Al1 Ga1 N2 (space group Pmc2₁), uniaxial strain ∥ [010]: -1% / r²SCAN / average volume per atom: 10.8 A^3/atom
PbSnO2, sheet, +0.75% uniaxial strain along a shortest lattice vector / HSE06 (remark: doubtful: the step to a band edge, which was taken from another method's bands, may not hold here) / calculated band-gap energy: 3.33 eV
chalcopyrite CuTlSe₂, (110) plane strained biaxially by -1.5% / PBEsol / strain-induced change in total energy: 3.351 meV per atom / direction-averaged in-plane stress σip (positive for tension): -1.374 GPa
SnSi11 (space group R3) / r²SCAN / B0: 90 GPa
Ge4 Ni1 Pd2 Pt1 (space group Pm), (100) plane strained biaxially by -1.5% / PBEsol / average volume per atom: 15.1 A^3/atom
O3 Sr1 Ti1 (space group Amm2), under 4.5 GPa / PBEsol / average volume per atom: 11.6 A^3/atom [experiment: O3 Sr1 Ti1 (Pm-3m) at ambient pressure: volume 11.85 Å³/atom (diffraction)]
half-Heusler TiFeTe / r²SCAN / average volume per atom: 16.7 A^3/atom
C4 Fe3 Ru1 (space group R3) / PBEsol (remark: doubtful: the gap is so narrow that the bands may be inverted) / me*: 1.23 m₀
Cd1 Cu1 S1 Se1 (space group Pmm2) / PBE / near-Fermi-level density of states (DOS, window half-width ≈ 0.2 eV): 0.758 states/eV per atom / Fermi velocity averaged over the Fermi surface: 2.984 10⁵ m/s / modulus of rigidity (Hill average): 10.70 GPa / Young's modulus (Voigt–Reuss–Hill average): 30.22 GPa / VRH Poisson's ratio: 0.413 / longitudinal sound velocity vl (polycrystalline): 3.781 km s⁻¹
tetragonal PbTiO₃ (space group P4mm), uniaxial strain ∥ [001]: -1.5% / GW (G0W0@PBE) / calculated minimum vertical band gap: 4.486 eV
Mo2 Re1 (space group Fmmm), (001) plane strained biaxially by +2% / PET-OMat-S (machine-learned potential) / average volume per atom: 15.9 A^3/atom
Br2 Pb1 Sb1 Sc1 (space group P6̄m2) / r2SCAN+rVV10 / theoretical density: 4.068 g/cm^3 / mean NN distance: 2.976 Å / unit-cell parameter a: 4.616 Å / lattice constant c: 11.81 Å / average distance from the Sb site to its 3 nearest neighbors: 2.665 Å